Crystal  Space group  Case  Theory  Remark  Result  experiment
cinnabar-type cadmium(II) telluride  #152  -  DFT-PBE  -  volume 31.9 Å³ per atom  CdTe (F-43m): volume 34.01 Å³/atom (diffraction)
PtCo$_{2}$Si$_{6}$  #71  -  DFT-PBE  -  density of states within about 0.2 eV of the Fermi level 0.301 states/eV per atom  -
Cr$_{3}$GaB$_{4}$  #47  -  SevenNet-l3i5 (machine-learned potential)  -  volume 9.0 Å³ per atom  -
tin(IV) nitride  #220  -  DFT-PBEsol  -  theoretical smallest direct gap 0.295 eV  Sn3N4 (Fd-3m): band gap 1.6 eV (powder, soft X-ray absorption and emission spectroscopy)
ScY2AlO6  R3  -  DFT-PBEsol  -  mean electron effective mass 2.01 electron masses  -
Cu3In2AlO6  C2/m  +3% biaxial strain in the (010) plane  DFT-PBEsol  -  mean in-plane stress, positive in tension 9.372 GPa  -
hafnium disulphide  #164  on the lattice of HfSe2  DFT (LDA)  -  theoretical smallest direct gap 1.797 eV  -
ordered Sc$_{0.5}$Al$_{0.5}$N  #156  +1.5% biaxial strain in the (0001) plane  DFT-PBE  -  static dielectric constant 12.4  -
nickel monoxide  -  sheet, -1.2% uniaxial strain in its plane, at right angles to a shortest lattice vector  PET-OMat-S (machine-learned potential)  -  energy relative to the unstrained cell 0.768 meV/atom; uniaxial stress, positive in tension -0.569 N/m  -
ordered Ge$_{0.5}$Si$_{0.5}$C  #156  P3m1 order with 25% unlike pairs  HSE06@PBE  -  theoretical band gap 2.58 eV  -
Lu$_{2}$CuGa$_{8}$  #123  -  BLYP  -  lowest optical phonon at the zone centre (negative if imaginary) 42.05 cm⁻¹  -
B1 lanthanum mononitride  -  +3% biaxial strain in the (001) plane, other dimensions held  MACE-MPA-0 (machine-learned potential)  -  energy relative to the unstrained cell 26.04 meV/atom; mean in-plane stress, positive in tension 6.837 GPa  -
AgCoO2  R-3m  +1.5% shear strain between [0001] and [11-20]  DFT-PBE  -  theoretical smallest direct gap 0.548 eV  -
ordered Ga$_{0.75}$Al$_{0.25}$Sb$_{0.5}$As$_{0.5}$  #156  -  PET-OMat-S (machine-learned potential)  without LO-TO splitting  highest zone-center phonon frequency 343 cm⁻¹  -
ordered WS$_{0.75}$SeTe$_{0.25}$  #156  at 1.5 GPa  HSE06@PBE  -  theoretical band gap 0.97 eV  -
Fe$_{3}$PtCo  #99  -  MACE-MPA-0 (machine-learned potential)  -  bulk modulus 199 GPa  -
MnFeSi  P63/mmc  -  DFT-PBE  -  density of states within about 0.2 eV of the Fermi level 0.684 states/eV per atom; spin polarisation near the Fermi level -10.64 %; largest spin moment on one atom 2.106 μB  -
ordered Cd$_{0.75}$Zn$_{0.25}$Te  #215  -  Stillinger-Weber (force field)  without LO-TO splitting  highest zone-center phonon frequency 249 cm⁻¹  -
In4PAs2Sb  Pm  -2% uniaxial strain along [010]  DFT (LDA)  -  longest distance from In to its first shell of neighbours 2.764 Å; mean transverse strain 0.560 %  -
lutetium orthoniobate  #115  -  DFT-PBEsol  -  volume 11.0 Å³ per atom  -
Hf$_{2}$SnNbO$_{8}$  #38  -  DFT-PBEsol  -  volume 11.1 Å³ per atom  -
TlGaSSe  -  sheet  DFT-PBE  doubtful  electron affinity 5.51 eV  -
cubic perovskite potassium tin triiodide  #221  -  DFT (r2SCAN)  -  theoretical band gap 0.45 eV  -
GeZn$_{6}$O$_{7}$  #12  -  MACE-MPA-0 (machine-learned potential)  -  formation energy -1.31 eV per atom  -